DFT results

Q: What does HSE06@PBE give for ordered Cs<sub>0.75</sub>Rb<sub>0.25</sub>Cl<sub>0.25</sub>I<sub>0.75</sub> (R-3m) (-1% equibiaxial strain in (10-10))?
A: The calculated electronic band gap is 4.71 eV.

Q: What does HSE06@PBE give for WS<sub>2</sub> (P6<sub>3</sub>/mmc) (-1.2% equibiaxial strain in (0001))?
A: The calculated electronic band gap is 1.36 eV.
As measured, unstrained WS2 (P63/mmc) has a band gap of 1.38 eV.

Q: What does GW (G0W0 from PBE) give for SnSSe (P3m1)?
A: The calculated electronic band gap is 1.09 eV.
In experiments on SnSSe (alloy, P-3m1), the band gap is 1.59 eV (nanostructure, diffuse reflectance).

Q: What does DFT-LDA give for Ba2SnTiO6 (P4/mmm)?
A: The calculated electronic band gap is 1.79 eV.

Q: What does HSE06 hybrid DFT give for an atomically thin sheet of InSe?
A: The calculated electronic band gap is 2.48 eV.

Task: estimate the DFT-LDA result for AgBPb (P6<sub>3</sub>/mmc).
Answer: calculated electronic band gap 0.00 eV

Q: What does AM05 give for ordered Hf<sub>0.5</sub>Zr<sub>0.5</sub>C (R-3m) (at 10 GPa)?
A: The calculated electronic band gap is 0.00 eV.

Task: estimate the r2SCAN+D3(BJ) result for Li<sub>3</sub>CuO<sub>3</sub> (P4<sub>2</sub>/mnm).
Answer: calculated electronic band gap 1.42 eV
In the lab, Li3CuO3 (phase not stated) shows a band gap of 0.88 eV (298 K, n-type).

Task: estimate the HSE06 hybrid DFT result for Cs<sub>2</sub>Al<sub>2</sub>SO<sub>3</sub> (R-3m).
Answer: calculated electronic band gap 4.75 eV

Task: estimate the PBE+SOC result for tausonite (SrTiO<sub>3</sub>).
Answer: calculated electronic band gap 1.77 eV
Experiment gives SrTiO3 (Pm-3m) a band gap of 3.3 eV (perovskite).

Q: What does vdW-DF-C09 give for ordered Ta<sub>0.5</sub>Nb<sub>0.5</sub>P (Pc) (-2% equibiaxial strain in (001))?
A: The calculated electronic band gap is 0.00 eV.

Task: estimate the GW (G0W0 from PBE) result for ordered In<sub>0.5</sub>Ga<sub>0.25</sub>Al<sub>0.25</sub>N (P3m1).
Answer: calculated electronic band gap 0.95 eV

Q: What does DFT (PBEsol) give for CO<sub>2</sub> (P3<sub>1</sub>21)?
A: The calculated electronic band gap is 6.13 eV.

Task: estimate the DFT-LDA result for an atomically thin sheet of MoSSe.
Answer: calculated electronic band gap 1.51 eV

Q: What does B3LYP+D3(BJ)-ATM give for rhombohedral Ba<sub>2</sub>BiTaO<sub>6</sub> (-0.8% equibiaxial strain in (0001))?
A: The calculated electronic band gap is 4.03 eV.
In the lab, Ba2BiTaO6 (R-3) shows a band gap of 3.2 eV (film, 40 nm, optical absorption).

Task: estimate the GW (G0W0 from PBEsol) result for InScO<sub>3</sub> (R3m).
Answer: calculated electronic band gap 3.50 eV